DFT results

Within r²SCAN, Ca3CuAg2 [Pnma] is found to have a (ρλ)_max (worst transport axis) of 62.4 ×10⁻¹⁶ Ω m².

AuSn3Te4 [R3m, No. 160] was studied in r2SCAN+rVV10, where its optical absorption per unit volume of a small spherical particle in water between 400 and 700 nm equals 11 μm²/μm³ and its optical absorption per unit volume of a small spherical particle in water between 700 and 1350 nm equals 3.0 μm²/μm³.

The 119Sn Mössbauer parameters of Cs2SnSe3 [C2/m, No. 12] was studied in r2SCAN+rVV10, where its δ_IS (Sn, rel. to CaSnO3 or SnO2) equals 1.51 mm/s, its Sn Mössbauer ΔE_Q equals 1.18 mm/s, its electric field gradient V_zz at Sn equals -12.9 ×10²¹ V/m² and its asymmetry parameter of the electric field gradient at Sn equals 0.81.

CaSc5In6 [Immm] was studied in r²SCAN, where its Im ε_inter at ħω = 3 eV equals 14 and its Im ε_inter at ħω = 5 eV equals 8.7.

Within r2SCAN+U+rVV10 shifted to the HSE06 gap, Cr(NH3)4ICl2 [C2/m, No. 12] is found to have an absorption threshold for vertical transitions at α = 1 μm⁻¹ of 4.15 eV, a computed absorption onset relative to the band gap of 0.04 eV, an absorption threshold for vertical transitions at α = 10 μm⁻¹ of 4.21 eV, a direct contribution to the absorption coefficient at 589 nm of 0.00 per μm and a photovoltaic efficiency limit of a 0.5 μm film from direct optical transitions of 0.0 %.

B2 IrAl [Pm-3m, No. 221] was studied in r²SCAN (remark: metallic, and in good metals electrons carry most of the heat), where its electronic heat conductivity λ_e at 300 K by the Wiedemann–Franz–Lorenz law equals 230 W/(m·K), its Pugh ratio (K/G) equals 1.92, its speed of longitudinal sound waves equals 5.61 km/s, its transverse wave speed c_T equals 3.11 km/s, its v_m equals 3.46 km/s, its Θ_D equals 434 K and its amorphous limit of the lattice thermal conductivity equals 1.2 W/(m·K).

Within r²SCAN, ScZr4Pd5 [P4/mmm] is found to have a reflectance (λ = 450 nm) of 28 %, a reflectance (λ = 550 nm) of 55 %, a reflectance (λ = 633 nm) of 71 % and a reflectance (λ = 650 nm) of 73 %.

Within HSE06, B8 MgTe is found to have a computed minimum vertical gap between the valence and conduction bands of 2.81 eV, a computed band gap with SOC of 1.24 eV and a computed lowest direct bandgap including spin-orbit interaction of 2.55 eV. Measurements on MgTe (F-43m) find a band gap of 3.5 eV (quoted in the Experimental column of Table 1). Measurements on MgTe (zincblende, F-43m) find a band gap of 3.4 eV (direct, low temperature).

Within r2SCAN with spin–orbit coupling, C14H15N3S [P-1, No. 2] is found to have a valence-band spin-splitting energy of 0.00 meV, a coefficient α of the SOC-induced valence-band spin splitting of 0.00 eV Å, a magnitude of the conduction-band spin splitting of 0.00 meV and a spin-splitting coefficient α for conduction electrons of 0.00 eV Å.

Within r²SCAN, CaIn2N2 [R-3m, No. 166] is found to have an elastic constant C11 of 227 GPa, an elastic constant C12 of 71.3 GPa, an elastic constant C13 of 42.5 GPa, an elastic constant C33 of 181 GPa, an elastic constant C44 of 13.4 GPa and an elastic constant C14 of 20.4 GPa.

La2Ag2Al3 [Cmcm, No. 63] was studied in r²SCAN, where its 5d-projected local density of states at the Fermi level per eV per lanthanum atom equals 1.01, its 4f-projected local density of states at the Fermi level per eV per lanthanum atom equals 0.080, its 4d-projected local density of states at the Fermi level per eV per silver atom equals 0.10 and its 3p-projected local density of states at the Fermi level per eV per aluminum atom equals 0.71.

Cr4V2O9 [P-3c1, No. 165] was studied in r2SCAN+U shifted to the HSE06 gap, where its absorption threshold for vertical transitions at α = 1 μm⁻¹ equals 2.96 eV, its computed absorption onset relative to the band gap equals 0.06 eV, its absorption threshold for vertical transitions at α = 10 μm⁻¹ equals 3.89 eV, its direct contribution to the absorption coefficient at 589 nm equals 0.00 per μm and its photovoltaic efficiency limit of a 0.5 μm film from direct optical transitions equals 2.6 %.

Within r2SCAN with spin–orbit coupling, GaTaO4 [Pnc2, No. 30] is found to have a r2SCAN band gap with spin-orbit coupling of 3.94 eV. When GaTaO4 (P2/c) is measured, the band gap is 4.61 eV (powder, diffuse reflectance).

Within r²SCAN, Mg3NiAl3Si2 [P-62m, No. 189] is found to have an elastic constant C11 of 164 GPa, an elastic constant C12 of 51.3 GPa, an elastic constant C13 of 57.2 GPa, an elastic constant C33 of 136 GPa and an elastic constant C44 of 57.8 GPa.

Within r²SCAN, Sc5FeZn4 [P4/mmm, No. 123] is found to have a net magnetic moment μ of 0.00 μB/atom.

Zr2Co3Si [P6_3/mmc, No. 194] was studied in r²SCAN, where its Re(ε) at 633 nm equals -3.1 and its ε″(633 nm) equals 24.